Within r2SCAN, TiRu3 (P6_3/mmc) (lattice fixed to that of MoRu3) (remark: doubtful) is found to have a density of states within about 0.2 eV of the Fermi energy of 1.210 states/eV per atom. Within r2SCAN, HfTa2NbC4 (Pmm2) (on the lattice of HfTa2VC4) is found to have a density of states within about 0.2 eV of the Fermi energy of 0.300 states/eV per atom. Within LAK, L12 Mn3Ge (Pm-3m) ((001) in-plane biaxial strain of +2%) is found to have a density of states within about 0.2 eV of the Fermi energy of 0.910 states/eV per atom, a ⟨v_F⟩ of 3.924 10⁵ m/s, a spin polarization near E_F of -60.01 %, a highest spin moment of any atom of 3.956 μ_B, a strain energy of 1.936 meV per atom and a mean in-plane stress (negative in compression) of 1.333 GPa. Measurements on unstrained Mn3Ge (Pm-3m) find an ordered moment of 0.87 μB (powder, for Mn, saturation magnetisation per Mn). Within optPBE-vdW, MoRh (P4/mmm) is found to have a density of states within about 0.2 eV of the Fermi energy of 0.558 states/eV per atom, a ⟨v_F⟩ of 6.909 10⁵ m/s and a relative energy E_rel (reference: Pmma structure) of 16.10 meV per atom. W2Mo4RuIr (Pmmm) was studied in HSE06, where its density of states within about 0.2 eV of the Fermi energy equals 0.814 states/eV per atom. Si3C2Ge (I-4m2) ((100) in-plane biaxial strain of -3%) was studied in r2SCAN, where its density of states within about 0.2 eV of the Fermi energy equals 0.140 states/eV per atom, its intraband plasma frequency ω_p (isotropic average) equals 3.875 eV, its ρ_0λ averaged over transport directions equals 25.74 10⁻¹⁶ Ω m², its strain energy equals 18.71 meV per atom and its mean in-plane stress (negative in compression) equals -8.861 GPa. Within optB88-vdW, 3R-NbSe2 (R3m) is found to have a density of states within about 0.2 eV of the Fermi energy of 1.000 states/eV per atom and a ⟨v_F⟩ of 2.177 10⁵ m/s. InGa2PBi2 (I-4m2) was studied in r2SCAN, where its density of states within about 0.2 eV of the Fermi energy equals 0.074 states/eV per atom. Mn4PtNi (Cmmm) was studied in PBEsol+SOC (remark: doubtful: the run may have ended in a false, metastable or unconverged electronic or spin state), where its density of states within about 0.2 eV of the Fermi energy equals 1.492 states/eV per atom, its highest spin moment of any atom equals 0.748 μ_B and its maximum absolute site-resolved orbital moment m_orb equals 0.013 μ_B. Within HSE06, Rh2NiAl (P4/mmm) is found to have a density of states within about 0.2 eV of the Fermi energy of 0.532 states/eV per atom, a ⟨v_F⟩ of 4.340 10⁵ m/s, an arithmetic mean of the Voigt and Reuss shear moduli of 111.0 GPa, a Young's modulus (Voigt–Reuss–Hill average) of 287.1 GPa, a second-order elastic constant C11 of 407.7 GPa and a second-order elastic constant C12 of 103.2 GPa. Within PBEsol, trigonal BaSi2 (P-3m1) is found to have a density of states within about 0.2 eV of the Fermi energy of 0.364 states/eV per atom, a ⟨v_F⟩ of 5.924 10⁵ m/s, an arithmetic mean of the Voigt and Reuss shear moduli of 39.87 GPa, a Young's modulus (Voigt–Reuss–Hill average) of 97.25 GPa, a second-order elastic constant C11 of 119.9 GPa and a second-order elastic constant C12 of 36.86 GPa. Within HSE06, RhCuAl3 (I4mm) (on the lattice of AgCuAl3) is found to have a density of states within about 0.2 eV of the Fermi energy of 0.300 states/eV per atom. Within vdW-DF2, dibarium nitride (P4/nmm) is found to have a density of states within about 0.2 eV of the Fermi energy of 0.590 states/eV per atom. Within BLYP, Au2AgZn (P4/mmm) (pressurized to 12 GPa) (remark: doubtful: it relaxed to a cell whose proportions differ from the given one's by over 8%) is found to have a density of states within about 0.2 eV of the Fermi energy of 0.265 states/eV per atom and a ⟨v_F⟩ of 11.71 10⁵ m/s. Within LDA (VWN), Cu5Al3 (Cmmm) is found to have a density of states within about 0.2 eV of the Fermi energy of 0.228 states/eV per atom. NbTaAl2 (Cmmm) was studied in SCAN, where its density of states within about 0.2 eV of the Fermi energy equals 0.437 states/eV per atom and its ⟨v_F⟩ equals 5.228 10⁵ m/s. T′-lanthanum cuprate was studied in MS1, where its density of states within about 0.2 eV of the Fermi energy equals 0.104 states/eV per atom. Nb3Ti4Mo (P4/mmm) was studied in HSE06, where its density of states within about 0.2 eV of the Fermi energy equals 1.412 states/eV per atom. Zr2InN MAX phase was studied in LDA, where its density of states within about 0.2 eV of the Fermi energy equals 0.414 states/eV per atom. Within WC, IrGe (P2_13) (lattice fixed to that of CoGe) is found to have a density of states within about 0.2 eV of the Fermi energy of 0.103 states/eV per atom. Within TPSS, BaPdRhGe2 (I-4m2) (on the lattice of BaCoRhGe2) is found to have a density of states within about 0.2 eV of the Fermi energy of 0.639 states/eV per atom. TaZrS3Te (P3m1) (lattice fixed to that of TaMoS3Te) was studied in LDA, where its density of states within about 0.2 eV of the Fermi energy equals 0.793 states/eV per atom. TaNi2Al (Fm-3m) (+1% biaxial strain in the (001) plane, other dimensions held) was studied in v2-sregTM, where its density of states within about 0.2 eV of the Fermi energy equals 0.584 states/eV per atom and its ⟨v_F⟩ equals 3.594 10⁵ m/s. W3Ru (Immm) was studied in r2SCAN, where its density of states within about 0.2 eV of the Fermi energy equals 0.758 states/eV per atom and its ⟨v_F⟩ equals 4.574 10⁵ m/s.